Computed values

According to r2SCAN meta-GGA, K3MnGe2O7 [C2/c] has a largest on-site spin moment of 3.640 μB.

At the r2SCAN meta-GGA level, NaAg3H4 [Pmmm] (remark: doubtful) shows a nearest-neighbor distance averaged over all atoms of 2.107 angstrom and a length of lattice vector c of 6.077 angstrom.

According to DFT (PBE), TiAlNb5Ru7 [Amm2] (+3% axial strain in the [010] direction) (remark: doubtful: the average over energy may be far from the value at the Fermi level itself, and can even change the other way) has an average DOS within approximately ±0.4 eV of the Fermi level of 0.779 states/eV per atom.

According to MACE-MPA-0 (machine-learned potential), La3Al3N2O6 [Cm] (+1.5% uniaxial strain along [010]) has a volume per atom of 15.5 Å3/atom.

According to DFT (PBEsol), ordered Hf0.2Ti0.8N [C2/m] has an average DOS within approximately ±0.2 eV of the Fermi level of 0.401 states/eV per atom.

At the GW (G0W0@PBE) level, α-aluminium fluoride shows a calculated band gap of 12.10 eV. As measured, it has a band gap of 11.0 eV (approximate value).

According to r2SCAN+D3(BJ), GeSi2O6 [C2] has a calculated band gap of 5.29 eV.

At the DFT (PBEsol) level, Ge4Si3C3 [R3m] (P = 3 GPa) shows a volume per atom of 15.3 Å3/atom.

At the DFT (PBEsol) level, ordered Si0.5Sn0.5 [Cm] ((001) in-plane biaxial strain of +2%, no out-of-plane cell relaxation) shows an energy relative to the unstrained structure of 9.029 meV atom⁻¹ and a mean biaxial stress (tension positive) of 2.607 GPa.

At the DFT-LDA level, FeCoMnNi [P4mm] (lattice parameters set to FeCoPtNi values) shows a magnetic moment of 2.16 μB/atom. In the lab, unstrained FeCoMnNi (fcc, Fm-3m) shows a saturation moment per atom of 0.19 μB (as-cast, not at 0 K).

At the DFT (PBE) level, Sr2ZrTiO6 [P4/mmm] shows a calculated Eg (direct) of 2.134 eV.

At the DFT (PBE) level, Ca2Mg4PBi3 [Cm] shows a formation energy from the elements of -0.62 eV atom⁻¹.

According to r2SCAN meta-GGA, Zr4O7S [Pmm2] has a conduction-band effective mass of 0.92 mₑ.

At the PBE+D3(BJ) level, MgHgZn6S8 [P3m1] shows a calculated Eg (direct) of 1.157 eV.

At the PET-OMat-S (machine-learned potential) level, defect chalcopyrite zinc aluminum selenide (-2% axial strain in the [001] direction) shows an energy relative to the unstrained structure of 1.295 meV atom⁻¹ and a uniaxial stress (tension positive) of -0.811 GPa.

At the DFT (PBE) level, ordered Hf0.5Ti0.5O2 [Cm] (+2% (010) biaxial strain) shows an energy relative to the unstrained structure of 9.172 meV atom⁻¹ and a mean biaxial stress (tension positive) of 5.367 GPa.

According to RPBE, Ag3CuAu8 [C222] (remark: doubtful) has an average DOS within approximately ±0.4 eV of the Fermi level of 0.289 states/eV per atom.

According to DFT (PBEsol), PdPt3SiGe3 [Pm] (-0.8% (010) biaxial strain) has a volume per atom of 15.7 Å3/atom.

At the PBEsol+D3(BJ) level, ordered CdSe0.5S0.5 [P-4m2] shows a bulk elastic modulus of 62 GPa.

According to HSE06@PBE, ordered AlIn0.5Ga0.5O3 [R3] has a calculated Eg (direct) of 4.798 eV.

At the r2SCAN meta-GGA level, ordered W0.5Mo0.5O3 [Cmm2] (-3% axial strain in the [001] direction) shows a volume per atom of 14.0 Å3/atom.

At the PBEsol+D3(BJ) level, chalcopyrite magnesium germanium arsenide shows a calculated band gap of 0.68 eV.

At the DFT (PBEsol) level, ScAl3O6 [R32] (R32 ordered phase, 50% dissimilar pairs) shows a formation energy from the elements of -3.19 eV atom⁻¹.

According to DFT-LDA, ordered InGa0.5Al0.5O3 [P-6m2] (P = 8 GPa) has a conduction-band effective mass of 0.26 mₑ.

At the DFT (PBE) level, ordered Cd0.25Zn0.75S [P3m1] ((10-10) in-plane biaxial strain of +1.5%, no out-of-plane cell relaxation) shows a nearest-neighbor distance averaged over all atoms of 2.404 angstrom, a distance from zinc to the closest atom in its first coordination shell of 2.377 angstrom and a maximum distance from Zn to its first-shell neighbors of 2.415 angstrom.

According to PET-OMat-S (machine-learned potential), AlP3N4 [Imm2] (remark: doubtful: it includes the strain energy of another functional's geometry) has a formation energy from the elements of 0.09 eV atom⁻¹.

At the DFT (PBEsol) level, CdMnTe2 [Cm] shows a largest on-site spin moment of 4.116 μB.

At the DFT (PBE) level, Ta2Sb [P6_3/mmc] shows a volume per atom of 19.3 Å3/atom.

At the Stillinger-Weber (force field) level, ordered Hg0.25Zn0.75Se0.5Te0.5 [Pmm2] (uniaxial strain ∥ [100]: +1.5%, transverse dimensions constant) shows a minimum optical phonon frequency ω_min at the Γ point (imaginary modes negative) of 52.09 1/cm.

According to HSE06@PBE, ordered In0.75Ga0.25P0.75As0.25 [Pmm2] (-1.2% (001) biaxial strain) has a calculated band gap of 1.18 eV.

According to DFT (PBEsol), MoTi3Si2Ge2 [Pmm2] has a volume per atom of 15.0 Å3/atom.

At the DFT (PBE) level, FeCoPdNi [Pmmm] (+3% (100) biaxial strain) shows a magnetic moment of 1.39 μB/atom. When unstrained FeCoPdNi (alloy, Fm-3m) is measured, the saturation moment per atom is 1.453 μB (50 K, isothermal magnetization).